Simulation summary

Within DFT-PBE, KLiGaH5 in R3 is found to have a volume of 16.0 Å³/atom.
Within r2SCAN+rVV10, KBa2In3Br8 in P1 is found to have a volume of 33.5 Å³/atom.
YRhSi in Pnma was studied in DFT (r2SCAN), where its volume equals 18.0 Å³/atom.
SrLa2Sn2As4 in P-3m1 was studied in r2SCAN+rVV10, where its volume equals 28.6 Å³/atom.
Within DFT (r2SCAN), BaGe2 in P4_332 is found to have a volume of 27.9 Å³/atom. In the lab, BaGe2 (I41/amd) shows a volume of 27.76 Å³/atom (diffraction).
Within DFT-PBE, SrAuGe in P-6m2 is found to have a volume of 25.4 Å³/atom.
Within DFT (r2SCAN), spinel CdIn2Se4 in Fd-3m is found to have a volume of 26.7 Å³/atom.
HfTi2InB2 in R3m was studied in DFT-PBE, where its volume equals 14.7 Å³/atom.
Ti2PoS3 in P-6m2 was studied in rev-vdW-DF2, where its volume equals 20.8 Å³/atom.
Within DFT (r2SCAN), LaMo2P2 in I4/mmm is found to have a volume of 19.0 Å³/atom.
Within DFT (r2SCAN), RbNbS2 in R3m is found to have a volume of 21.2 Å³/atom.
Within DFT (r2SCAN), MgNi2Sb in Fm-3m is found to have a volume of 14.3 Å³/atom. As measured, it has a volume of 13.84 Å³/atom (diffraction).